Compound, Symmetry, Theory, Result, expt.
(100)-oriented Cu3Au-type Mn₃Ge surface, -, r²SCAN, specific surface energy 1.53 J/m², -
Ba₂InOsO₆, Fm3̄m, r²SCAN, shear modulus of elasticity 87 GPa; elastic modulus 220 GPa, -
monoclinic CsSnCl₃, -, DD-r2SCANH with spin-orbit coupling, theoretical band gap Eg 4.75 eV, "optical gap = 3.33 eV (at room temperature, by UV-visible absorption spectroscopy, on a powder)"
wurtzite InP, P6₃mc, r²SCAN, relative energy of the rock-salt structure 272 meV/atom, -